r2SCAN+rVV10//rev-vdW-DF2 predicts that the ScSi(130) surface (space group Cmcm) (outer planes as cut: Si/Si/Sc/Sc at depths of 0.0/1.3/1.7/2.1 Å, axes: 4.0 × 9.9 × 3.7 Å) (remark: not checked against measurements) has an E_vac − E_F of 5.24 eV.
In the lab, TiN (Fm-3m) shows a work function of 4.7 eV. r²SCAN gives the (100) surface of TiN (space group Fm-3m) (16.9 Å slab, relaxed in the 1×1 cell, cut between atomic planes 2.12 Å apart, with Ti and N outermost on both sides) an E_vac − E_F of 2.76 eV.
r²SCAN predicts that brittle cleavage along a (111) sheet of Pd solutes occupying Al lattice sites in Al (space group Fm-3m) (3.63 Pd per nm² or 1 per 4 primitive cells of the plane, neutral cell, cut between atomic planes 2.30 Å apart, with Pd on the relaxed surface after cleaving) has an E_vac − E_F (of the face with Pd) of 4.15 eV.
In experiments on ZrAl3 (phase not stated), the work function is 3.31 eV (1400 K, approximate). RPBE//rev-vdW-DF2 gives the ZrAl3(112) surface (space group I4/mmm) (outer planes as cut: AlZr/Al2/AlZr/Al2 at depths of 0.0/0.7/1.3/2.0 Å, axes: 4.0 × 4.0 × 17.3 Å) (remark: not checked against measurements) an E_vac − E_F of 3.89 eV.
RPBE predicts that the (100) surface of W has an E_vac − E_F of 4.17 eV.
r2SCAN+rVV10//rev-vdW-DF2 predicts that the (012) surface of Rh2Si (space group Pnma) (outer planes as cut: Rh/Rh/Si/Si at depths of 0.0/0.1/0.3/0.5 Å, axes: 5.5 × 3.9 × 7.4 Å) (remark: not checked against measurements) has an E_vac − E_F of 4.70 eV.
RPBE on rescaled PBEsol geometries gives the crystal surface cut parallel to the (4 3 -1) plane of Mo (space group Im-3m) (unreconstructed, vicinal to (110)) (remark: not checked against measurements) an E_vac − E_F of 4.15 eV.
As measured, VSi2 (P6222) has a work function of 3.2 eV (298 K). RPBE//rev-vdW-DF2 predicts that the (10-12) surface of VSi2 (space group P6222) (outer planes as cut: VSi/Si/Si2/Si at depths of 0.0/0.4/0.8/1.3 Å) (remark: not checked against measurements) has an E_vac − E_F of 4.26 eV.
r2SCAN+rVV10 gives Ti(0001) under 1.5% of biaxial tension an E_vac − E_F of 4.02 eV.
RPBE on rescaled PBEsol geometries gives the crystal surface cut parallel to the (9 -1 1) plane of Pb (space group Fm-3m) (unreconstructed, vicinal to (100)) (remark: not checked against measurements) an E_vac − E_F of 3.59 eV.
RPBE predicts that Ir3Cr surface alloy on Ir(111), confined to the top layer (remark: the added element's arrangement is assumed) has an E_vac − E_F of 5.16 eV.
As measured, the (110) surface of Cu (Fm-3m) has a work function of 4.48 eV (single crystal, (110) face, photoelectric yield). LDA on rescaled PBEsol geometries predicts that the Cu(110) surface (space group Fm-3m) (unreconstructed) (remark: not checked against measurements) has an E_vac − E_F of 4.75 eV.
Measurements on Ru (hcp, P63/mmc) find a work function of 4.52 eV (photoelectric). r2SCAN+rVV10 on rescaled PBEsol geometries predicts that the Ru(20-23) surface (space group P63/mmc) (unreconstructed, terrace ending in a close pair of planes, vicinal to (10-11), lowest-energy edge termination in PBEsol, whose least coordinated atom is Ru with 7 neighbours) (remark: not checked against measurements) has an E_vac − E_F of 4.81 eV.
optB88-vdW//rev-vdW-DF2 predicts that the CuAl(310) surface (space group C2/m) (outer planes as cut: Al/Al/Al/Cu at depths of 0.0/0.1/0.2/0.5 Å, axes: 12.1 × 4.1 × 6.9 Å) (remark: not checked against measurements) has an E_vac − E_F of 4.58 eV.
GGA-PBEsol predicts that Ta3Ru surface alloy on Ta(110), confined to the top layer (remark: the added element's arrangement is assumed) has an E_vac − E_F of 4.62 eV.
RPBE//rev-vdW-DF2 gives the (110) surface of HfSi (space group Pnma) (outer planes as cut: Hf/Si/Si/Hf at depths of 0.0/0.4/0.7/1.2 Å, axes: 6.9 × 3.8 × 5.2 Å) (remark: not checked against measurements) an E_vac − E_F of 3.64 eV.
Experimentally, ZrSi2 (Cmcm) has a work function of 3.9 eV (approximate mid-value of reported values). r2SCAN+rVV10//rev-vdW-DF2 predicts that the (010) surface of ZrSi2 (space group Cmcm) (outer planes as cut: Si/Si/Zr/Si2 at depths of 0.0/1.6/2.3/4.5 Å, axes: 3.7 × 14.8 × 3.7 Å) (remark: not checked against measurements) has an E_vac − E_F of 5.28 eV.
Experiment gives WSi2 (I4/mmm) a work function of 4.7 eV (approximate mid-value of reported values). rev-vdW-DF2 predicts that the WSi2(101) surface (space group I4/mmm) (outer planes as cut: Si/Si/W/Si at depths of 0.0/1.0/2.0/3.0 Å, axes: 3.2 × 3.2 × 7.9 Å) (remark: not checked against measurements) has an E_vac − E_F of 5.71 eV.
Experimentally, Rh (fcc, Fm-3m) has a work function of 4.9 eV. RPBE on rescaled PBEsol geometries predicts that the (401) surface of Rh (space group Fm-3m) (unreconstructed, vicinal to (100)) (remark: not checked against measurements) has an E_vac − E_F of 4.62 eV.
r2SCAN+rVV10 predicts that Pt(110)-(1×2), with missing rows (remark: the slab's magnetism may be an artefact) has an E_vac − E_F of 5.51 eV.
optB88-vdW//rev-vdW-DF2 gives the (210) surface of TiSi (space group Pnma) (outer planes as cut: Si2/Ti2/Ti2/Si2 at depths of 0.0/0.1/0.6/0.8 Å, axes: 6.5 × 3.6 × 5.0 Å) (remark: not checked against measurements) an E_vac − E_F of 4.60 eV.
r²SCAN gives the (111) surface of RuAl (space group Pm-3m) (15.5 Å slab, relaxed in the 1×1 cell, cut between atomic planes 0.86 Å apart, with Ru outermost on one side and Al on the other) (remark: r2SCAN probably overstates the clean faces' magnetism) an E_vac − E_F (on the side cut with Ru outermost) of 4.37 eV and an E_vac − E_F (on the side cut with Al outermost) of 4.52 eV.
When Pd2Si (P-62m) is measured, the work function is 5.1 eV (approximate mid-value of reported values). r2SCAN+rVV10//rev-vdW-DF2 gives the Pd2Si(10-10) surface (space group P-62m) (outer planes as cut: Pd2Si/Pd/Si/Pd at depths of 0.0/1.5/1.9/2.2 Å) (remark: not checked against measurements) an E_vac − E_F of 4.70 eV.
When Pt2Si (I4/mmm) is measured, the work function is 5.6 eV. optB88-vdW//rev-vdW-DF2 gives the (101) surface of Pt2Si (space group I4/mmm) (outer planes as cut: Pt/Si/Pt/Pt at depths of 0.0/0.8/1.7/3.3 Å, axes: 4.0 × 4.0 × 6.0 Å) (remark: not checked against measurements) an E_vac − E_F of 5.23 eV.